Computed values

VAsO5 in P-1
functional: PBE+D3(BJ)
remark: doubtful
CBM effective mass: 5.66 m_e

PbCdSSe in R3m, (112̄0) slab, 6.1 Å thick
functional: DFT-LDA
calculated minimum direct band gap: 1.787 eV

KAu₅ in P6/mmm, Ba substitutional on K, 1/6 substitution
functional: MS2
electronic DOS in a window of about ±0.4 eV centered on the Fermi energy: 0.250 states/eV per atom

ordered Ta₀.₂₅Nb₀.₇₅N in Imm2, (100) slab, 7.4 Å thick
functional: r2SCAN meta-GGA
remark: doubtful: it includes the strain energy of another functional's geometry
surface energy σ: 2.8 J m-2

ordered Hf₀.₂₅Zr₀.₇₅Se₂ in P3̄m1, two-dimensional (2D) nanosheet, 1 ML
functional: rev-vdW-DF2
CBM effective mass: 0.32 m_e

PdPt₂Co₃O₆ in C2/m, (010) slab, 12.7 Å thick
functional: GGA-PBEsol
electronic DOS in a window of about ±0.2 eV centered on the Fermi energy: 0.383 states/eV per atom
spin polarization ratio near the Fermi energy: -23.86 %
highest spin magnetic moment among all atomic sites: 1.514 μB

LiCuBr₂ in P4̄m2, two-dimensional (2D) nanosheet, 2-layer slab
functional: PBE+D3(BJ)
nearest-neighbor distance averaged over all atoms: 2.481 Å
vertical height h between the lowest and highest atoms: 8.183 Å
average interlayer distance d: 5.320 Å

ordered Hf₀.₅Zr₀.₅S₃ in Pm
functional: PBE0@PBE
calculated minimum direct band gap: 2.778 eV

Ni2GaBi in Pmc21
functional: GGA-PBEsol
mean atomic volume: 16 Å^3/atom

Nb₂AlC MAX phase, neutral C interstitial, 32-atom host supercell, chemical potentials taken from the elemental phases
functional: DFT-LDA
remark: doubtful: it includes the strain energy of another functional's geometry
energy of formation: 0.7 eV

Bi₃SbS₂Te₂Se₂ in Cm
functional: r²SCAN+D3(BJ)
formation energy from the elements: -0.4 eV/atom

LiCuIn₂F₈ in C2/m
functional: GGA-PBE
remark: doubtful: it includes the strain energy of another functional's geometry
formation energy from the elements: -2.3 eV/atom

RhPt in P4/mmm, (110) surface, 3.8 Å film
functional: GGA-PBEsol
nearest-neighbor distance averaged over all atoms: 2.624 Å
film thickness t from the outermost nuclear positions: 1.820 Å
shortest interatomic distance: 2.617 Å

BiSbSeTe₂ in R3m, two-dimensional (2D) nanosheet, 2-layer slab
functional: HSE06@PBE
calculated band gap: 0.7 eV

Mg₂CdZn₃Te₆ in P3m1, neutral Zn monovacancy (site 1 of 3), cell size N_atoms = 36
functional: GGA-PBEsol
calculated highest occupied to lowest unoccupied eigenvalue gap: 0.000 eV

InFeO3 in P63/mmc
functional: GGA-PBEsol
a-axis lattice constant: 3.306 Å
c-axis lattice parameter: 11.81 Å
expt.: a = 3.326, c = 12.191 Å (298 K, synchrotron X-ray powder diffraction)

MnCoPdNi in Pmm2, (110) slab, 4.3 Å thick
functional: AM05
surface energy σ: 2.2 J m-2

Ta2Si in I4/mcm, (101) surface, 5.9 Å film
functional: GGA-PBE
surface energy σ: 2.6 J m-2

L12 MnNi3 in Pm-3m, (111) surface, 6.1 Å film
functional: GGA-PBEsol
workfunction: 5.0 eV

tetragonal GeO₂, (110) slab, 15.9 Å thick
functional: r2SCAN meta-GGA
remark: doubtful: it includes the strain energy of another functional's geometry
surface energy σ: 1.2 J m-2

ordered PbZr₀.₅Ti₀.₅O₃ in Amm2, (010) slab, 8.0 Å thick
functional: r2SCAN meta-GGA
remark: doubtful: it includes the strain energy of another functional's geometry
surface energy σ: 0.8 J m-2

LiI in P63mc, (10-10) surface, 7.9 Å film
functional: PBE+D3(BJ)
calculated minimum direct band gap: 4.420 eV
expt.: LiI (P63mc): optical gap 6.12 eV (film, exciton spectrum)

ordered Hf₀.₂₅Ti₀.₇₅O₂ in P2, neutral Ti monovacancy (site 2 of 3), cell size N_atoms = 24
functional: HSE06 hybrid DFT
calculated largest E_g near the Fermi energy: 1.847 eV
calculated highest occupied to lowest unoccupied eigenvalue gap: 0.454 eV

ordered Ga₀.₅Al₀.₅BN₂ in P3m1, (112̄0) slab, 4.3 Å thick
functional: MACE-MPA-0 (machine-learned potential)
surface energy σ: 0.9 J m-2